Computed values

Q: What does GGA-PBEsol give for Sn2Ir (space group Fm-3m)?
A: The DOS within ~0.2 eV of E_F is 0.437 states/eV per atom, the average v_F is 7.581 10⁵ m/s, the free-carrier plasma energy averaged over all directions is 5.975 eV and the direction-averaged ρλ is 11.36 10⁻¹⁶ Ω m².

Q: What does r²SCAN give for Zr2Hf2S3Se5 (space group P3m1) ((0001) in-plane biaxial strain of +3%)?
A: The hole effective mass (harmonic mean over directions) is 0.562 m₀.

Task: estimate the GFN1-xTB (tight binding) result for 3R-MoSe2 (space group R3m) ((0001) in-plane biaxial strain of +0.75%) (remark: doubtful: it relaxed to a cell whose proportions differ from the given one's by over 8%).
Answer: hole effective mass (harmonic mean over directions) 1.270 m₀, elastic strain energy 1.106 meV atom⁻¹ and avg. in-plane stress (+ = tension) 1.149 GPa
Experimentally, MoSe2 (P63/mmc) has a hole mass of 0.6 m_e (monolayer, 80 K, micro-ARPES).

Task: estimate the GGA-PBEsol result for AlGa2As2Sb (space group I-4m2) ((001) in-plane biaxial strain of +0.5%).
Answer: atomic volume 24.8 Å3/atom

Q: What does GGA-PBE give for Ni4SiGe3 (space group Pm) (ε_biax = +2% in the (001) plane, all other strains zero)?
A: The average nearest-neighbor distance ⟨d_NN⟩ is 2.361 angstrom, the minimum first-shell coordination distance d_min of Ge is 2.370 angstrom and the first-shell Ge bond distance (max.) is 2.918 angstrom.

Q: What does HSE06@PBE give for Ga4TeSe3 (space group P3m1) (under 1 GPa pressure)?
A: The calculated smallest direct gap is 1.093 eV.

Q: What does GGA-PBE give for VH (space group Fm-3m) (fixed NiH cell)?
A: The average nearest-neighbor distance ⟨d_NN⟩ is 1.861 angstrom and the mean distance d_avg of the 6 nearest atoms from the V site is 1.861 angstrom.

Q: What does GGA-PBE give for B1 LaTe?
A: The lattice constant a is 6.480 angstrom, the density is 6.505 g/cm^3 and the average nearest-neighbor distance ⟨d_NN⟩ is 3.240 angstrom.
When it is measured, a = 6.429 Å (diffraction) and the density is 6.68 g/cm³ (cubic, theoretical density).

Task: estimate the r²SCAN result for Sn2MnSr (space group I4/mmm) (remark: not the ground state).
Answer: magnetization M 0.99 μB per atom

Task: estimate the PET-OMat-S (machine-learned potential) result for GeHf2N4 (space group P2_1/m).
Answer: frequency of the lowest Γ-point optical mode (negative values denote imaginary frequencies) -131.4 cm⁻¹

Task: estimate the DFT-LDA result for ScAl7N8 (space group Cm).
Answer: electron effective mass 0.34 m₀

Q: What does GGA-PBE give for Sr3CaPtO6 (space group R-3c)?
A: The ε_s is 14.3.

Task: estimate the DFT-LDA result for GeTiO3 (space group P4mm).
Answer: atomic volume 11.8 Å3/atom

Q: What does GGA-PBE give for Sn2S3Se (space group P-3m1) (fixed Mo2S3Se cell)?
A: The DOS within ~0.4 eV of E_F is 0.404 states/eV per atom.

Q: What does GLLB-SC give for W2SSeTe2 (space group P3m1) (under 2 GPa pressure)?
A: The electron effective mass is 0.48 m₀.

Q: What does GGA-PBEsol give for Ru3VZr2Si3 (space group Amm2) (+1.5% uniaxial deformation along [001]) (remark: doubtful)?
A: The maximum local spin moment is 0.803 μB.